Calculated properties

Compound, Symmetry, Case, observed, Method, Remark, Result
ordered Mg0.5Zn0.5Te, P-4m2, -, -, PET-OMAD-S (machine-learned potential), -, bulk modulus K 41 GPa
rock-salt SrS, -, -, band gap 4.1 eV, PBE0, -, calculated band gap E_g 4.08 eV
GaCaGeH, P3m1, -, -, PBEsol, without LO-TO splitting, maximum zone-center phonon frequency (no LO-TO splitting) 1187 cm⁻¹
LiI, Fm-3m, -, "shear modulus 10.89 GPa (NaCl structure, polycrystal, 298 K, Voigt-Reuss-Hill average of single-crystal constants, from single-crystal elastic constants), Young's modulus 27.45 GPa (NaCl structure, polycrystal, 298 K, Voigt-Reuss-Hill average of single-crystal constants, from single-crystal elastic constants), C11 29.07 GPa (NaCl structure, single crystal, 298 K, adiabatic, ultrasonic), C12 14 GPa (300 K), C44 14.2 GPa (at room temperature)", PBEsol, -, shear modulus (VRH average) 15.00 GPa; aggregate Young's modulus Y (VRH) 36.85 GPa; c11 42.52 GPa; c12 12.69 GPa; c44 15.05 GPa
Ru2YP2, I4/mmm, -, -, r²SCAN, -, mean atomic volume 15.6 Å³/atom
WZrC2, P-6m2, -, -, SCAN, -, DOS near E_F (about ±0.2 eV) 0.152 states/eV per atom; Fermi-surface average of v_F 5.408 10⁵ m/s
TlNaSe2, R-3m, -, -, r2SCAN+rVV10, -, conduction-band effective mass 0.32 m_0
ZnHg2S3, P3m1, -, -, SevenNet-0 (machine-learned potential), without LO-TO splitting, maximum zone-center phonon frequency (no LO-TO splitting) 289 cm⁻¹
BAlSb2, P-4m2, -, -, HSE06, -, calculated E_g^dir 0.592 eV
tetragonal ZrO2, -, +3% axial strain in the [110] direction, "unstrained ZrO2 (tetragonal, P42/nmc): band gap 5.78 eV (direct)", GW (G₀W₀@LDA), -, calculated band gap E_g 5.42 eV
ordered Hg0.5Zn0.5S, P3m1, -, -, PET-MAD-S 1.6 (machine-learned potential), -, shear modulus (VRH average) 20.31 GPa; aggregate Young's modulus Y (VRH) 54.99 GPa; c11 85.69 GPa; c12 48.62 GPa; c13 44.81 GPa; c33 122.1 GPa
rock-salt HfC, Fm-3m, -, -, PBE, -, mean atomic volume 12.5 Å³/atom